Calculated properties

KAlTeSe (No. 15)
functional: HSE06 hybrid DFT
theoretical minimum direct band gap: 3.47 eV
theoretical band-gap energy (incl. SOC): 3.28 eV

Ag₂MoO₄ (No. 62)
functional: HSE06 hybrid DFT
theoretical minimum direct band gap: 3.09 eV
theoretical band-gap energy (incl. SOC): 3.06 eV
lab value: Ag2MoO4 (Fd-3m): optical gap 3.38 eV (the highest of five samples, the lowest being 3.30 eV, at an unstated temperature, by diffuse reflectance, on a powder)

Ti₂GeO₆ (No. 72)
functional: HSE06 hybrid DFT
theoretical minimum direct band gap: 5.62 eV
theoretical band-gap energy (incl. SOC): 5.62 eV
crystal density: 2.48 g/cm3
decomposition energy ΔEd (compound minus competing phases): 52 meV/atom

TlAgSi₂O₆ (No. 15)
functional: HSE06 hybrid DFT
theoretical minimum direct band gap: 2.50 eV
theoretical band-gap energy (incl. SOC): 2.38 eV

ZrSn₃O₈ (No. 65)
functional: HSE06 hybrid DFT
theoretical minimum direct band gap: 3.78 eV
theoretical band-gap energy (incl. SOC): 3.79 eV

Ba₅Bi₂Te₂ (No. 146)
functional: HSE06 hybrid DFT
theoretical minimum direct band gap: 1.60 eV
theoretical band-gap energy (incl. SOC): 1.13 eV

rhombohedral LaAlO₃
functional: HSE06 hybrid DFT
theoretical minimum direct band gap: 5.52 eV
theoretical band-gap energy (incl. SOC): 5.48 eV
crystal density: 6.55 g/cm3
decomposition energy ΔEd (compound minus competing phases): -44 meV/atom
lab value: band gap 5.6 eV (perovskite), density 6.51 g/cm³ (rhombohedral perovskite)

KSrSiTe₃ (No. 63)
functional: HSE06 hybrid DFT
theoretical minimum direct band gap: 2.75 eV
theoretical band-gap energy (incl. SOC): 2.59 eV

AgCu₃I₄ (No. 215)
functional: HSE06 hybrid DFT
theoretical minimum direct band gap: 2.54 eV

WF₄ (No. 71)
functional: r2SCAN+rVV10
theoretical minimum direct band gap: 1.15 eV

NbMo₃O₁₁ (No. 11)
functional: r2SCAN+U+rVV10
theoretical minimum direct band gap: 0.40 eV

BiAl₂SbO₆ (No. 83)
functional: HSE06 hybrid DFT
theoretical minimum direct band gap: 3.14 eV

NaLiAl₃SbTe₄ (No. 1)
functional: HSE06 hybrid DFT
theoretical minimum direct band gap: 2.71 eV
theoretical band-gap energy (incl. SOC): 2.51 eV

wurtzite LiBr
functional: HSE06 hybrid DFT
theoretical minimum direct band gap: 6.21 eV
lab value: LiBr (Fm-3m): optical gap 7.2 eV (lowest absorption peak)

Be₅TiN₄ (No. 57)
functional: HSE06 hybrid DFT
theoretical minimum direct band gap: 1.69 eV

Sr₅V₃O₁₃ (No. 147), without spin polarization
functional: r2SCAN+U
theoretical minimum direct band gap: 2.53 eV